Computed values

- LaFeC2 in Cc: DFT-r2SCAN maximum local magnetic moment 1.72 μB, saturation magnetization 0.00 T, unsigned degree of spin polarisation at E_F 0.00 %, lowest energy among non-FM spin configurations, referenced to FM -71 meV per magnetic atom
- rhombohedral Sr2Zn2SnN4 (strontium zinc tin nitride) in R-3m: DFT-r2SCAN magnetization M 0.00 μB/atom
- hexagonal CoIr2 intermetallic in P63mc: DFT-r2SCAN V/N 13.3 Å^3/atom
- tetragonal BaHfN2 (barium hafnium nitride) in P4/nmm: DFT-HSE06 calculated band-gap energy 2.28 eV [expt.: band gap = 2.17 eV (polycrystal, optical absorption edge)]
- orthorhombic Y2ScH6 (yttrium scandium hydride) in Immm: the RPA on formation and cohesion (on r²SCAN's orbitals) compound formation energy from RPA total energies -0.72 eV per atom, RPA atomization energy per atom 3.66 eV per atom
- triclinic NiScSe (nickel scandium selenide) in P-1: r²SCAN+rVV10 V/N 18.2 Å^3/atom
- triclinic Sc2Te2Se in P-1: r²SCAN+rVV10 V/N 27.8 Å^3/atom
- orthorhombic Sr2V2O5 (strontium vanadium oxide) in Pnma: r²SCAN+U incompressibility 128 GPa